When RuCoPdNi (Pmmm) is calculated with PBE+D2, the net magnetization is 1.07 μB per atom.
When HfCo2 (Fd-3m) is calculated with WC (remark: doubtful), the net magnetization is 0.00 μB per atom.
Experimentally, Ni0.75Pt0.25 (alloy) has a saturation moment per atom of 0.44 μB. We ran r²SCAN on PtNi3 (Cmmm) and found that its net magnetization is 0.64 μB per atom.
When rock-salt neodymium monotelluride is calculated with PBE+U, the net magnetization is 1.64 μB per atom.
When MnCoS (F-43m) (under 6 GPa) is calculated with SCAN, the net magnetization is 1.33 μB per atom.
When YRu3Si2 (P6/mmm) (constrained to the YRu3Al2 lattice) is calculated with r²SCAN, the net magnetization is 0.20 μB per atom.
We ran PBE+U on CdGeCrO4 (Pnma) and found that its net magnetization is 0.00 μB per atom.
When CaNi2SnO6 (Amm2) is calculated with PBE+U, the net magnetization is 0.20 μB per atom.
When CoAg3 (Pmmm) is calculated with r²SCAN, the net magnetization is 0.50 μB per atom.
Measurements on Ni2MnIn (Fm-3m) find a saturation moment per atom of 1.1 μB (powder, ground-state spontaneous magnetisation). We ran PBE on Ni2MnIn (P4/mmm) and found that its net magnetization is 1.03 μB per atom.
We ran PBEsol on FeCo2 (P-3m1) and found that its net magnetization is 1.85 μB per atom.
When La2TiGaO6 (P4/mmm) (under 5 GPa) is calculated with HSE06, the net magnetization is 0.09 μB per atom.
We ran PBE on iron digermanide (FeGe2) (Fmmm) (-2% equibiaxial strain in (001)) and found that its net magnetization is 0.00 μB per atom.
When ZrVSe4 (Pc) is calculated with RPBE, the net magnetization is 0.17 μB per atom.
When Eu2FeGa8 (P4/mmm) is calculated with PBE+U, the net magnetization is 1.18 μB per atom.
We ran WC on BeCo2O3 (Imm2) and found that its net magnetization is 0.00 μB per atom.
We ran PBEsol on CeRuSi (P4/nmm) and found that its net magnetization is 0.11 μB per atom.
We ran r²SCAN on ScMn4O8 (P6_3mc) and found that its net magnetization is 1.15 μB per atom.
When MnCoPtNi (Pmmm) (under biaxial strain of +3% in the (001) plane, other dimensions fixed) is calculated with PBE, the net magnetization is 1.43 μB per atom.
We ran PBEsol on Cr5FeSe3Te3 (P3m1) (-1% equibiaxial strain in (0001)) and found that its net magnetization is 1.47 μB per atom.
When Sr4CrO6 (C2/c) is calculated with PBE+U, the net magnetization is 0.18 μB per atom.
When CdCu3SnSiO8 (R3m) is calculated with PBEsol, the net magnetization is 0.21 μB per atom.
When CsCo2NbO6 (Pmn2_1) is calculated with PBE+U, the net magnetization is 0.00 μB per atom.
When MnCl2 (P-3m1) is calculated with LDA (remark: not the ground state), the net magnetization is 1.67 μB per atom.
When YFeS3 (Pm-3m) is calculated with PBE (remark: doubtful), the net magnetization is 0.54 μB per atom.
When Cu4Mn4PAs3 (Amm2) (-1% equibiaxial strain in (001)) is calculated with PBEsol (remark: not the ground state; doubtful), the net magnetization is 0.85 μB per atom.
We ran LDA on Fe2Pt3 (R-3m) (spin-polarized, FM) (remark: doubtful) and found that its net magnetization is 0.00 μB per atom.
We ran PBE on MnFeCo6 (P4/mmm) and found that its net magnetization is 1.41 μB per atom.
Measurements on MgNiFe4O8 (alloy, Fd-3m) find a saturation moment per atom of 0.2132 μB (nanostructure, 5 K, SQUID saturation magnetization). When MgNiFe4O8 (R3m) is calculated with PBE+U, the net magnetization is 0.86 μB per atom.
When TiMo2ReS8 (P3m1) (+2% equibiaxial strain in (0001)) is calculated with PBE+D3(BJ), the net magnetization is 0.05 μB per atom.
When KCoCrF6 (C2/c) is calculated with PBE+U, the net magnetization is 0.00 μB per atom.
When Sr2LuNi3O8 (P4/mmm) is calculated with PBE+U, the net magnetization is 0.21 μB per atom.